In the lab, GaN (P63mc) shows a volume of 11.52 Å³/atom (diffraction). CHGNet 0.3.0+D3(BJ) (machine-learned potential) predicts that wurtzite GaN (P63mc) has a mean atomic volume of 11.5 A^3/atom.
GW (G0W0 from PBE) gives Hf3ZrS8 (P-4m2) a calculated E_g (direct) of 1.264 eV.
rev-vdW-DF2 predicts that CrFeCl4 (Cm) (under biaxial strain of +2.4% in the (001) plane, other dimensions fixed) has a net magnetic moment μ of 1.31 μ_B/atom.
PET-OMAD-S (machine-learned potential) predicts that BaBPF10 (P-62m) has a mean atomic volume of 14.9 A^3/atom.
GGA-PBEsol gives Be (P63/mmc) an average DOS within approximately ±0.2 eV of the Fermi level of 0.058 states/eV per atom, an orientationally averaged unscreened plasma frequency of 5.703 eV, an intraband plasma frequency ω_p (E ∥ ab) of 6.111 eV, an unscreened plasma frequency along c of 4.785 eV, an orientationally averaged ρλ figure of merit of 19.14 10⁻¹⁶ Ω m² and a resistivity–mean free path product in the basal plane of 17.05 10⁻¹⁶ Ω m².
When GeO2 (P42/mnm) is measured, the volume is 9.26 Å³/atom (diffraction). rigid-ion Morse (force field) predicts that β-quartz GeO2 (P6222) has a mean atomic volume of 17.1 A^3/atom.
GGA-PBEsol gives W2Mo (P-3m1) (+3% biaxial strain in the (0001) plane) a mean atomic volume of 16.2 A^3/atom.
As measured, Cd0.5Zn0.5Se (alloy, F-43m) has a band gap of 2.1 eV (experimental value quoted from Adachi's 2009 compilation). PBE0@PBE gives ordered Cd0.5Zn0.5Se (R3m) a calculated electronic band gap of 2.32 eV.
EAM (force field) predicts that Fe6Co5Pt (Pmmm) has a bulk modulus K of 204 GPa.
GGA-PBE gives Ta3Ga2 (P4/mbm) a density ρ of 13.53 g cm⁻³, a nearest-neighbor distance averaged over all atoms of 2.577 angstrom, a lattice parameter along the a axis of 6.904 angstrom, a c-axis length of 3.515 angstrom and a d_avg (Ta site to first-shell neighbours) of 2.708 angstrom.
PBE+D3(BJ) predicts that La3Pb (Pm-3m) has a mean atomic volume of 31.3 A^3/atom.
r²SCAN predicts that AgZn (Pm-3m) (at the lattice parameters of MnZn) has an average DOS within approximately ±0.2 eV of the Fermi level of 0.223 states/eV per atom and a mean Fermi velocity ⟨v_F⟩ of 14.95 10⁵ m/s.